First-principles data

Within DD-r²SCANH, Pb₂ZnF₆ in I4/mmm is found to have an onset of strong absorption (10 per μm) of 8.357 eV, a reflectance at 589 nm of 6.276 %, a refractive index at 589 nm of 1.669, an extinction coefficient at 589 nm of 0.000, a refractive index at 193 nm of 1.872 and an extinction coefficient at 193 nm of 0.000. Within HSE06, KLuTe2 in P63/mmc is found to have a formation energy of -1.5 eV per atom. Within HSE06, Sr₂LiAuO₄ in P4/mmm (remark: doubtful: two programs disagree under PBEsol) is found to have a mean distance from the Li site to its 2 nearest neighbours of 2.033 Å. Within vdW-DF, Cs2CuTe2 in C2/m (on the lattice of Cs2PdTe2) is found to have a density of states within about 0.2 eV of the Fermi level of 0.453 states/eV per atom. Within r2SCAN, CaIn₂SiO₆ in Cc (external pressure of 8 GPa) is found to have a volume of 12 Å³ per atom. As₂S₂Se in R-3m ((0001)-plane biaxial strain: -0.75%) was studied in HSE06+D3, where its strain normal to the (0001) plane equals 0.620 %. Ga2AlPAs2 in Imm2 (-2% biaxial strain in the (010) plane) was studied in SevenNet-0 (machine-learned potential), where its energy relative to the unstrained cell equals 6.895 meV/atom and its mean in-plane stress, positive in tension equals -2.444 GPa. LaInS2 in R-3m (at 0.5 GPa) was studied in TM, where its mean electron effective mass equals 1.08 electron masses. Within r²SCAN+D3(BJ)-ATM, TiTa₂SnS₈ in P2/m is found to have a density of states within about 0.4 eV of the Fermi level of 0.452 states/eV per atom. Y₂Cu₂Se in P-6m2 was studied in PET-OMat-S (machine-learned potential), where its lowest optical phonon at the zone centre (negative if imaginary) equals 76.81 cm⁻¹. Within PBEsol, LiNbCoAl in P4₂/mmc is found to have a volume of 13 Å³ per atom. Ca₅Bi₂O₂ in P4/mmm ((001)-plane biaxial strain: +3.6%) was studied in BLYP, where its computed band gap equals 1.0 eV. Hg₃S₂Se in P-4m2 was studied in r2SCAN, where its volume equals 27 Å³ per atom. Within LDA, Fe₃CoNi₈ in Cmmm ((001)-plane biaxial strain: +1.5%) is found to have a net magnetic moment of 1.2 μB per atom. Pb₇S₃SeTe₃ in R3m was studied in SevenNet-0 (machine-learned potential), where its lowest optical phonon at the zone centre (negative if imaginary) equals 11.43 cm⁻¹. Within PET-OMAD-S (machine-learned potential), Nb₄Al in Fmmm (-1.5% strain applied along the [001] axis) is found to have a volume of 17 Å³ per atom. Within PBEsol, Ag2ZnBr2I2 in P1 (remark: without LO-TO splitting) is found to have a highest zone-center phonon frequency of 203 cm⁻¹. Within HSE06+D3, CTe₂ in Pbcn ((001)-plane biaxial strain: -1.2%) is found to have a lattice constant a of 6.539 Å, a lattice constant b of 8.482 Å, a lattice constant c of 8.234 Å, a density of 3.886 g/cm³, a mean distance to the nearest neighbour of 1.896 Å and a shortest distance from Te to its first shell of neighbours of 1.896 Å. Within r2SCAN, CuSiAsS in R3m is found to have a mean electron effective mass of 0.25 electron masses. YBiO₄ in I4₁/amd ((001)-plane biaxial strain: -2.4%) was studied in PET-OMat-S (machine-learned potential), where its energy relative to the unstrained cell equals 10.26 meV/atom and its mean in-plane stress, positive in tension equals -4.327 GPa. Within optPBE-vdW, Hf₄Ru₃Co in Pmmm is found to have a density of states within about 0.2 eV of the Fermi level of 0.529 states/eV per atom, a spin polarisation near the Fermi level of 24.93 % and a largest spin moment on one atom of 0.625 μB. ZrNb₂WS₈ in P3m1 was studied in r²SCAN+D3(BJ), where its density of states within about 0.4 eV of the Fermi level equals 0.419 states/eV per atom. ordered PbSe₀.₈Te₀.₂ in Immm was studied in PET-OMat-S (machine-learned potential) (remark: without LO-TO splitting), where its highest zone-center phonon frequency equals 136 cm⁻¹. Zr₂TiCo₂Si₃ in Cmc2₁ ((001)-plane biaxial strain: +2%, cell clamped out of plane) was studied in PBEsol, where its computed band gap equals 0.0 eV. KLaZrTiO₆ in F-43m was studied in GW (G0W0 from r²SCAN), where its computed band gap equals 3.9 eV. LiScZrCoCu₂Al₃ in Pm was studied in r2SCAN, where its lattice constant a equals 6.336 Å, its lattice constant b equals 3.902 Å, its lattice constant c equals 6.415 Å, its density equals 4.817 g/cm³, its mean distance to the nearest neighbour equals 2.526 Å and its β of the conventional cell equals 117.0 °. Zr₈C₄S in P-4m2 was studied in SevenNet-l3i5 (machine-learned potential), where its shear modulus (Hill average) equals 80.17 GPa, its Young's modulus (Hill average) equals 207.1 GPa, its elastic constant C11 equals 363.9 GPa, its elastic constant C12 equals 65.30 GPa, its elastic constant C13 equals 79.13 GPa and its elastic constant C33 equals 316.0 GPa. LaLu₂NbO₇ in Cmcm was studied in r²SCANh, where its computed smallest direct gap equals 4.236 eV. Within HSE06, HfZr3Co4Pd4In4 in P-43m is found to have a density of states within about 0.4 eV of the Fermi level of 0.217 states/eV per atom, a spin polarisation near the Fermi level of 44.64 % and a largest spin moment on one atom of 1.919 μB. In the lab, CdTe (F-43m) shows a volume of 34.01 Å³/atom (diffraction). Within Stillinger-Weber (force field), cinnabar CdTe in P3121 is found to have a volume of 32 Å³ per atom. Within evGW0@r²SCAN, BaPbAl₄Se₄Te₄ in C222 is found to have a computed band gap of 2.6 eV. Zn4N in Pm-3m was studied in PBEsol, where its lowest optical phonon at the zone centre (negative if imaginary) equals -86.18 cm⁻¹.